zinc indium aluminum oxide ZnInAlO4 [Imma, orthorhombic], uniaxial strain ∥ [010]: -3%; DFT-r2SCAN (remark: doubtful); directional harmonic mean hole mass ⟨1/mh*⟩⁻¹ 1.686 m0
S3 Se7 Sn5 [Cm, monoclinic], +1.6% isotropic strain within the (010) plane; B3LYP; calculated minimum vertical band gap 1.767 eV
wurtzite zinc telluride; DFT-PBE; elastic stiffness c33 89.96 GPa; elastic stiffness c44 18.59 GPa
iron diantimonide [Pnnm, orthorhombic], same cell size and shape as RuSb2; DFT-PBEsol; mean density of states in a window of roughly ±0.2 eV centred on EF 0.935 states/eV per atom; spin polarization around the Fermi energy -62.60 %; max. atomic spin moment ms 0.984 μB
Cd8 Se3 Te5 [Pm, monoclinic], 54% unlike-species pairs, Pm ordering; MACE-MPA-0 (machine-learned potential); ΔHf -0.5 eV per atom
B31 nickel monosilicide, -3% isotropic strain within the (010) plane; DFT-PBEsol; largest Ni–ligand distance in the first coordination shell 2.643 angstrom; strain perpendicular to the (010) plane 3.631 %
bismuth antimonide [R3m, rhombohedral]; DFT-r2SCAN; atomic volume 34 Å³/atom
S1 Se1 Sn1 [Cm, monoclinic], -1.6% isotropic strain within the (001) plane; PBE+D3(BJ); CBM effective mass 0.39 m0
Cr1 Gd2 O7 Sb1 [Imma, orthorhombic]; PBE+U; max. atomic spin moment ms 6.840 μB
niobium tungsten vanadium oxide NbWV2O8 [P2/m, monoclinic], uniaxial strain ∥ [100]: -1%; DFT-PBE; magnetization M 0.3 μ_B/atom
intermetallic Fe6Co5Ni [Cmmm, orthorhombic], -1% isotropic strain within the (100) plane; EAM (force field); strain-induced change in total energy 0.806 meV/atom; mean in-plane stress σ∥ (positive = tensile) -1.125 GPa
anti-CdCl2-type caesium oxide; DFT-PBEsol; atomic volume 34 Å³/atom; vs experiment: volume 33.10 Å³/atom (diffraction)
BiFeO2S [P4mm]; MACE-MPA-0 (machine-learned potential) (remark: not the ground state); isotropic shear modulus μ (Hill approximation) 38.80 GPa; VRH-averaged elastic modulus E 104.5 GPa; elastic stiffness c11 181.3 GPa; elastic stiffness c12 91.51 GPa; elastic stiffness c13 80.46 GPa; elastic stiffness c33 159.2 GPa
hafnium niobium molybdenum nitride Hf2NbMoN4 [P-6m2, hexagonal], -0.5% isotropic strain within the (0001) plane; PET-OMAD-S (machine-learned potential); strain-induced change in total energy 0.788 meV/atom; mean in-plane stress σ∥ (positive = tensile) -2.392 GPa
Al5 As6 Ga2 In1 P2 [Pm, monoclinic]; RPBE (remark: doubtful); CBM effective mass 0.35 m0
CsVBr3 [P63/mmc], +3% biaxial strain in the (10-10) plane; SevenNet-l3i5 (machine-learned potential) (remark: not the ground state); wavenumber of the lowest-lying optical phonon at the Brillouin zone centre (negative if imaginary) 18.82 1/cm